{"formula": "LiFe6Ge4", "sg": "R-3m", "xc": "r2SCAN", "mean atomic volume [Å^3/atom]": 13.1, "observed": "volume 13.13 Å³/atom (diffraction)"}
{"formula": "Zn3ZrO5", "sg": "Pc", "xc": "r2SCAN", "mean atomic volume [Å^3/atom]": 11.6}
{"formula": "MoSbS4", "sg": "P-1", "xc": "r²SCAN+rVV10", "mean atomic volume [Å^3/atom]": 21.4}
{"formula": "Ta2WO7", "sg": "Immm", "xc": "r²SCAN+rVV10", "mean atomic volume [Å^3/atom]": 12.7}
{"formula": "NiMnPtO5", "sg": "Cc", "xc": "r²SCAN+U", "mean atomic volume [Å^3/atom]": 10.2}
{"formula": "MoSn3As6", "sg": "P21", "xc": "r²SCAN+rVV10", "mean atomic volume [Å^3/atom]": 21.7}
{"formula": "Zr5Ga2Sb2", "sg": "Cmce", "xc": "r2SCAN", "mean atomic volume [Å^3/atom]": 21.6}
{"formula": "NaCo9Si4", "sg": "I4/mcm", "xc": "r2SCAN", "mean atomic volume [Å^3/atom]": 12.0}
{"formula": "MnB3", "sg": "P-6m2", "xc": "r2SCAN", "mean atomic volume [Å^3/atom]": 7.3}
{"formula": "MgTi2", "sg": "I4/mmm", "case": "no spin", "xc": "r2SCAN", "mean atomic volume [Å^3/atom]": 18.8}
{"formula": "LuMoO3", "sg": "P6322", "xc": "r2SCAN", "mean atomic volume [Å^3/atom]": 12.9}
{"formula": "Al5RuO9", "sg": "P321", "xc": "r2SCAN", "mean atomic volume [Å^3/atom]": 8.8}
{"formula": "InTiO", "sg": "P1", "xc": "r2SCAN", "mean atomic volume [Å^3/atom]": 15.9}
{"formula": "GeS2", "sg": "I-4", "xc": "HSE06", "mean atomic volume [Å^3/atom]": 52.4, "observed": "GeS2 (I-42d): volume 22.88 Å³/atom (diffraction)"}
{"formula": "MgGa2MoS6", "sg": "C2/c", "xc": "r2SCAN", "mean atomic volume [Å^3/atom]": 20.4}
{"formula": "AlTiN", "sg": "P4/nmm", "xc": "r2SCAN", "mean atomic volume [Å^3/atom]": 11.8}
{"formula": "Rh2RuTe6", "sg": "Pnma", "xc": "r²SCAN+rVV10", "mean atomic volume [Å^3/atom]": 23.5}
{"formula": "Au2Sn2O3", "sg": "P1", "xc": "r²SCAN+rVV10", "mean atomic volume [Å^3/atom]": 14.6}
{"formula": "VCu", "sg": "Pbcm", "xc": "r2SCAN", "mean atomic volume [Å^3/atom]": 12.6}
{"formula": "Mn2TiTe4", "sg": "C2/m", "xc": "r2SCAN", "mean atomic volume [Å^3/atom]": 26.1}
{"formula": "Bi2CrS4", "sg": "P63/mmc", "xc": "r²SCAN+rVV10", "mean atomic volume [Å^3/atom]": 23.6}
{"formula": "CaMo3P", "sg": "P-6m2", "xc": "r2SCAN", "mean atomic volume [Å^3/atom]": 19.0}
{"formula": "YBiIn2O6", "sg": "P21/m", "xc": "r²SCAN+rVV10", "mean atomic volume [Å^3/atom]": 13.2}
{"formula": "Ni2SiO5", "sg": "C2/m", "xc": "r²SCAN+U", "mean atomic volume [Å^3/atom]": 11.7}